DFT results

Ba2LaCu5S6 [C2/m]
functional: TASK
calculated maximum gap around the Fermi energy: 1.585 eV
calculated energy separation between the highest filled and lowest empty states: 1.585 eV

Pb2Sn3HgS6 [P1], neutral S-on-Sn antisite (site 1 of 3), 36-atom cell, from the pure elements
functional: vdW-DF-cx
remark: doubtful: it includes the strain energy of another functional's geometry
ΔEf: 1.74 eV

HfPtNi4 [F-43m], neutral Hf monovacancy (V_Hf), 24-site supercell
functional: DFT-LDA
remark: doubtful
density of states within about 0.4 eV of the Fermi energy: 1.490 states/eV per atom

CuBiIn4Se8 [R3m], neutral Se monovacancy (V_Se) (next to 1 Cu and 3 In), 28-site supercell
functional: HISS
calculated maximum gap around the Fermi energy: 1.116 eV
calculated energy separation between the highest filled and lowest empty states: 1.116 eV

MgPtPd4 (010) [Cmmm], 17.4 Å thin film
functional: GGA-PBEsol
work function: 5.06 eV

AgGaO2 [Pna21], (100) surface, 13.6 Å film
functional: HSE06 hybrid DFT
calculated lowest direct bandgap: 1.742 eV
experiment: bulk AgGaO2 (Pna21): band gap = 2.2 eV (powder)

Ge4Se3Te [P2_1/m]
functional: rev-vdW-DF2
E_form: -0.18 eV atom⁻¹

Al4P3As [P3m1]
functional: B3LYP
calculated maximum gap around the Fermi energy: 2.991 eV
calculated energy separation between the highest filled and lowest empty states: 2.991 eV